First-principles data

## Ge6S2SeTe3 (space group P1), V(Ge)^× center (site 5 of 6), 24-atom cell, chemical potentials of the pure elements
PET-OMAD-S (machine-learned potential) results
formation energy: 0.27 eV

## L12 Pd3Pt
DFT (PBE) results
elastic Debye temperature: 260.2 K

## W2MoSi6 (100) surface (space group C2/m), 17.8 Å thick film
optB86b-vdW results
remark: doubtful: it includes the strain energy of another functional's geometry
surface energy: 2.69 J/m2

## c-BP (110) surface, 16.0 Å thick film
HSE06 hybrid DFT results
calculated band gap: 1.20 eV
experimental value: bulk BP (zinc blende, F-43m): band gap 2.0 eV

## SiSn (10-10) surface (space group P6_3mc), 3.7 Å layer with hydrogen surface passivation
DFT (PBE) results
distance between the film's outermost nuclei other than H: 1.171 Å
shortest distance between two atoms other than H: 2.593 Å

## TaVO5 (010) surface (space group P2_1/m), 7.5 Å thick film
DFT (PBE) results
surface energy: 0.49 J/m2

## In7GaAs8 (space group Pmm2), N(As) center (site 5 of 6), on 1 of 16 sublattice sites
MACE-MPA-0+D3(BJ) (machine-learned potential) results
substitution energy: 1.13 eV

## Sb3GaSe4Te2 (space group Cm)
rev-vdW-DF2 results
density of states within about 0.4 eV of the Fermi level: 0.220 states/eV per atom

## zinc-blende CdS (space group F-43m), Br substituting for S, 1 in 16
MACE-MPA-0 (machine-learned potential) results
substitution energy: 0.00 eV

## Si2CGe (space group P-4m2), Bi substituting for Ge, 1 in 8
r2SCAN meta-GGA results
density of states within about 0.4 eV of the Fermi level: 0.216 states/eV per atom

## Mg2CdZnO4 (space group Cm)
DFT (PBE) results
remark: without LO-TO splitting
highest zone-center phonon: 521 cm-1

## HfTiS2Se2 (space group Pm)
DFT-LDA results
remark: doubtful: it includes the strain energy of another functional's geometry
formation energy: -1.40 eV/atom

## wurtzite AlP (space group P6_3mc), Si(P) center, on 1 of 18 sublattice sites
r2SCAN meta-GGA results
lattice constant a: 3.863 Å
lattice constant c: 6.391 Å
mean distance from the doped site to its 4 nearest neighbours: 2.430 Å
change in volume per atom: 0.772 %

## Li (110) surface (space group Im-3m), 12.1 Å thick film
PBE+D3(BJ) results
work function: 3.49 eV
experimental value: Li (Im-3m): work function 2.9 eV

## Pt2GeSi (space group P2_1/m)
DFT (PBEsol) results
remark: doubtful: it includes the strain energy of another functional's geometry
formation energy: -0.61 eV/atom

## ScInN2 (110) surface (space group P4/mmm), 9.1 Å thick film
PET-MAD-S 1.6 (machine-learned potential) results
surface energy: 1.12 J/m2

## In2PAs (space group Pm), P(In)^× center (site 6 of 6), simulation box of 24 atoms
DFT (PBEsol) results
mean outward shift of the defect site's first shell of neighbours: -0.137 Å
largest shift of a host atom: 0.222 Å

## cubic perovskite SrTaO3 (space group Pm-3m)
HSE06 hybrid DFT results
calculated band gap: 0.00 eV

## Ta2WMoS8 (space group Pmm2)
r2SCAN meta-GGA results
density of states within about 0.4 eV of the Fermi level: 0.319 states/eV per atom

## tetragonal PbTiO3, Ga(Pb) center, Ga doping level: 25%
r2SCAN meta-GGA results
net spin moment of the cell: 1 μB
largest spin moment on one atom: 0.328 μB

## TiPtSe4 (space group P-3m1), neutral Pt vacancy, 24-atom cell
GFN1-xTB (tight binding) results
remark: doubtful: it relaxed to a cell whose proportions differ from the given one's by over 8%
density of states within about 0.4 eV of the Fermi level: 1.085 states/eV per atom

## CaMg2WO6 (space group P2_1/c)
r2SCAN meta-GGA results
formation energy: -2.81 eV/atom

## CdZn2Se3 (space group P3m1), (11-20) surface, 4.2 Å film
DFT (PBE) results
ionization potential: 5.83 eV

## NiAl, (110)-oriented film, thickness ~8 Å, Pt replacing the outermost Al atoms
DFT (PBEsol) results
mean distance to the nearest neighbour: 2.456 Å
height between the outermost atoms: 6.442 Å
distance from a replaced site to the nearest atom of the rest of the film: 2.493 Å